Computed values

1. V4CoNi3Si4 (Pmm2), at 6 GPa: SevenNet-0 (machine-learned potential) cell volume per atom 13.3 A^3/atom
2. Cr2BiTe6 (P-31m), no spin: LDA cell volume per atom 26.0 A^3/atom
3. W2As2Se (R-3m): r²SCAN+D3(BJ) cell volume per atom 17.7 A^3/atom
4. Co2CuAl3 (P4/mmm), +1.5% biaxial strain in the (100) plane: BEEF-vdW cell volume per atom 12.4 A^3/atom
5. CaLu2ZrO6 (R3): r2SCAN cell volume per atom 13.7 A^3/atom
6. NaYCo4O8 (F-43m): r2SCAN cell volume per atom 10.5 A^3/atom
7. C7BrF4N (Pna21), at 1 GPa: rVV10 cell volume per atom 13.0 A^3/atom; vs expt.: C7BrF4N (Pna21) at ambient pressure: volume 14.34 Å³/atom (180 K, diffraction)
8. USn (I4_1/amd): MACE-MPA-0 (machine-learned potential) cell volume per atom 24.7 A^3/atom
9. TaMnNiRh (I-4m2): PBEsol cell volume per atom 13.2 A^3/atom
10. Sr2Ag2MnO2Se2 (I4/mmm): PBEsol cell volume per atom 17.7 A^3/atom
11. LaLuP2 (R-3m): PBEsol cell volume per atom 23.4 A^3/atom
12. InAsS2 (R-3m): r2SCAN cell volume per atom 23.4 A^3/atom